Within HSE06+D3, C2H6N10O2 (P-1) is found to have a theoretical band gap of 4.71 eV.
Experiment gives AgCNS (C2/c) a band gap of 3.4 eV (powder, nanostructure, diffuse reflectance). monoclinic AgCNS (shear strain of +4.5% between the [100] and [010] directions) was studied in GW (G₀W₀@r2SCAN), where its theoretical band gap equals 3.80 eV.
In2GaSb3 (C2/m) (Immm order) was studied in DFT-HSE06, where its theoretical band gap equals 0.00 eV.
Within PBEsol+DMFT, Hf3FeIr2 (P4/mmm, #123) ((001) biaxial strain, ε_∥ = +2.4%, ε_⊥ = 0) is found to have a theoretical band gap of 0.00 eV.
Pd2AgSb (P4/mmm, #123) was studied in DFT-HSE06, where its theoretical band gap equals 0.00 eV.
PbBiSbTe4 (P21/m) was studied in DFT-HSE06, where its theoretical band gap equals 0.81 eV.
VNi2Ga (P4/mmm, #123) was studied in DFT-HSE06, where its theoretical band gap equals 0.00 eV.
Within DFT-r2SCAN, Sc4Ir3 (R-3m, #166) (-1% uniaxial strain parallel to [11-20]) is found to have a theoretical band gap of 0.00 eV.
Within LDA+SOC, Co2Pt7 (P-31m) is found to have a theoretical band gap of 0.00 eV.
Within DFT-r2SCAN, Ga5Al2N7 (Imm2, #44) (Imm2 atomic arrangement with 29% mixed pairs) is found to have a theoretical band gap of 2.60 eV.
Within DFT-HSE06, CSe2 (Pa-3) (at 6 GPa) is found to have a theoretical band gap of 2.29 eV.
Within HSE06+D3, C30H18 (P21/c) (at 2 GPa) is found to have a theoretical band gap of 3.07 eV.
Pb2HfZrO6 (Fm-3m, #225) (at the lattice parameters of Pb2HfTiO6) was studied in HISS, where its theoretical band gap equals 4.03 eV.
Bi2O2Te (I4/mmm) was studied in DFT-HSE06, where its theoretical band gap equals 0.32 eV.
Within DFT-PBEsol, TaNi2Al3 (P4/mmm) is found to have a theoretical band gap of 0.00 eV.
Within DFT-PBEsol, Y4SnGeSe2 (P2/m, #10) (at the lattice parameters of Sc4SnGeSe2) is found to have a theoretical band gap of 0.00 eV.